Computed values

We ran DFT-PBEsol on VPd (Pmma, #51) (-0.75% [100] uniaxial strain) (remark: without LO-TO splitting) and found that its highest-frequency Γ mode without LO–TO splitting is 251 1/cm.

When AlMoPt6 (P4/mmm, #123) is calculated with DFT-PBEsol (remark: without LO-TO splitting), the highest-frequency Γ mode without LO–TO splitting is 254 1/cm.

When BiGaF6 (R-3, #148) ((11-20) in-plane biaxial strain of -0.5%) is calculated with DFT-HSE06 (remark: without LO-TO splitting), the highest-frequency Γ mode without LO–TO splitting is 603 1/cm.

When monobromosilane (Cmc21, #36) (P = 2 GPa) is calculated with HSE06+D3 (remark: without LO-TO splitting), the highest-frequency Γ mode without LO–TO splitting is 2328 1/cm.

When Hg2Zn4S3Se3 (P3m1, #156) (-1% [0001] uniaxial strain) is calculated with DFT-r2SCAN (remark: without LO-TO splitting), the highest-frequency Γ mode without LO–TO splitting is 335 1/cm.

When AlLaRu2Ge2 (P4mm) is calculated with DFT-PBEsol (remark: without LO-TO splitting), the highest-frequency Γ mode without LO–TO splitting is 277 1/cm.

When SrBi2O4 (R-3m) is calculated with CHGNet 0.3.0+D3(BJ) (machine-learned potential) (remark: without LO-TO splitting), the highest-frequency Γ mode without LO–TO splitting is 631 1/cm.

We ran MACE-MPA-0 (machine-learned potential) on WPtCu (P4/nmm, #129) ((110) in-plane biaxial strain of -1%) (remark: without LO-TO splitting) and found that its highest-frequency Γ mode without LO–TO splitting is 213 1/cm.

We ran PET-OMAD-S (machine-learned potential) on CaCu4As2 (R-3m, #166) (strained +2.25% in shear between [0001] and [1-100]) (remark: without LO-TO splitting) and found that its highest-frequency Γ mode without LO–TO splitting is 222 1/cm.

We ran DFT-r2SCAN on Na2PbI4 (Cmmm, #65) ((001) in-plane biaxial strain of +2.4%) (remark: without LO-TO splitting) and found that its highest-frequency Γ mode without LO–TO splitting is 151 1/cm.

When HfNb2Mo (P4/mmm) is calculated with DFT-PBEsol (remark: without LO-TO splitting), the highest-frequency Γ mode without LO–TO splitting is 230 1/cm.

We ran DFT-PBEsol on SrPtCuZn (R3m, #160) (remark: without LO-TO splitting) and found that its highest-frequency Γ mode without LO–TO splitting is 227 1/cm.

We ran DFT-r2SCAN on SnTiSiGeO7 (P1, #1) (remark: without LO-TO splitting) and found that its highest-frequency Γ mode without LO–TO splitting is 940 1/cm.

We ran DFT-HSE06 on VNi (P4/mmm, #123) (remark: without LO-TO splitting) and found that its highest-frequency Γ mode without LO–TO splitting is 293 1/cm.

When rock-salt lead monotelluride (Fm-3m, #225) (+2.4% [111] uniaxial strain) is calculated with SevenNet-0 (machine-learned potential) (remark: without LO-TO splitting), the highest-frequency Γ mode without LO–TO splitting is 48 1/cm. Measurements on unstrained PbTe (rocksalt, Fm-3m) find a highest zone-centre phonon of 25.81 cm⁻¹ (single crystal, 100 K, inelastic neutron scattering).

We ran SevenNet-l3i5 (machine-learned potential) on Hg6Se2Te3S (C2, #5) (remark: doubtful: it relaxed to a cell whose proportions differ from the given one's by over 8%; without LO-TO splitting) and found that its highest-frequency Γ mode without LO–TO splitting is 295 1/cm.